Zr5Rh3S (P6_3/mcm, no. 193) by r2SCAN meta-GGA → E_f -0.92 eV per atom
Ga4Se3S (R3m, no. 160) by r2SCAN+rVV10 → total magnetic moment per atom 0.00 μB/atom
lead monotelluride (R-3m, no. 166) by r2SCAN meta-GGA → density 7.08 g/cm^3, decomposition energy (negative if stable) 168 meV atom⁻¹, crystal binding energy relative to isolated atoms 2.88 eV per atom [expt.: PbTe (Fm-3m): density 8.16 g/cm³ (given as specific gravity), cohesive energy 465 kJ/mol (heats of formation)]
Sr2TaSbO6 (P21/c) by DD-r2SCANH with spin-orbit coupling → Eg^dir − Eg (DD-r2SCANH) 0.07 eV
Ca2LuBiO6 (R-3) by r2SCAN+rVV10 → V/N 13.8 Å3/atom
KMgI3 (R-3c, no. 167) by r2SCAN+rVV10 → density 3.99 g/cm^3, crystal binding energy relative to isolated atoms 2.77 eV per atom
LiSmP4O12 (C2/c, no. 15) by r2SCAN meta-GGA (remark: 4f levels left out) → computed min. direct gap 6.96 eV
indium monobismuthide (P4/nmm, no. 129) by vdW-DF-cx → V/N 29.4 Å3/atom [expt.: volume 29.88 Å³/atom (diffraction)]
dirubidium peroxide (Immm, no. 71) by r2SCAN+rVV10 → total magnetic moment per atom 0.00 μB/atom
yttrium triamide (R3c, no. 161) by r2SCAN meta-GGA → computed energy band gap 3.04 eV
AgLa2SCl5 (Pm, no. 6), temperature: 300 by Boltzmann equation in PET-MAD, on a structure that the potential relaxed and DFT didn't → wave-like tunneling fraction of κL at 300 K from the Boltzmann transport equation with a machine learning potential 26 %, 4-phonon scattering normalised by total scattering for heat-transporting modes at 300 K (phonon Boltzmann equation, MLFF) 13 %, phonon mean free path at which the normalized cumulative κL reaches 0.5 (BTE with an MLFF, T = 300 K) 7.4 nm
Cs2ScGaBr6 (Fm-3m) by an independent-particle absorption spectrum (r2SCAN+rVV10, shifted to HSE06's gap) → double refraction for 589 nm light 0.000, index of refraction n for 589 nm light 2.03, computed absorption onset offset E_onset − Eg 0.13 eV
lithium monoboride (P6_3/mmc, no. 194) by DFT (PBEsol) → ρ(300 K) for 8 nm × 8 nm wire 9.8 uOhm cm
potassium aluminium tetrafluoride (Cm, no. 8) by r2SCAN meta-GGA → V/N 13.8 Å3/atom [expt.: KAlF4 (P4/mbm): volume 13.05 Å³/atom (diffraction)]
LiTaN2 (I4_1/amd, no. 141) by r2SCAN meta-GGA → clamped-ion dielectric permittivity ε(∞) 9.89, lowest zone-center optical phonon frequency 42 cm⁻¹, ω_max(Γ) with LO–TO splitting 800 cm⁻¹
bismuth selenide chloride (Pnma, no. 62) by r2SCAN meta-GGA → clamped-ion dielectric permittivity ε(∞) 8.40
SrGa3Ge (I4mm) by DFT (PBEsol) → E_f -0.40 eV per atom
Cd4Al6O12S (I-43m) by HSE06 hybrid DFT → computed energy band gap 4.36 eV
Sc2WO6 (P2_12_12_1, no. 19) by an optimally tuned hybrid (PBE-based) → SR exact-exchange weight from optimal tuning 23.6 %, WF spread Ω for the orbital used to tune the hybrid 1.13 Å²
Zn2H4C(CO3)2 (Cm, no. 8), element: C by r2SCAN meta-GGA → average C 1s screening shift 1.82 eV
ZnAl2SiP4 (Pc, no. 7) by HSE06 with spin-orbit coupling → HSE06 direct–fundamental gap difference including SOC 0.12 eV, spin–orbit lowering of the HSE06 gap Eg 0.01 eV
PON (Pnma) by DFT (PBEsol) → E_f -1.19 eV per atom [expt.: PON (alloy, I-42d): formation enthalpy -371.7 kJ/mol (298 K, high-temperature solution calorimetry in sodium molybdate melt)]
Ti2IrH2 (I4/mmm, no. 139) by r2SCAN meta-GGA → total magnetic moment per atom 0.00 μB/atom
Sr2GaNbO6 (I4/m) by r2SCAN+rVV10 → m*_DOS,e 5.40 m₀, m*e along the lightest axis 1.25 m₀, electron effective mass in the heaviest direction 2.47 m₀, vertical energy gap from the conduction band edge to the next band up 0.00 eV, hole density-of-states effective mass 6.69 m₀, hole effective mass in the lightest direction 1.14 m₀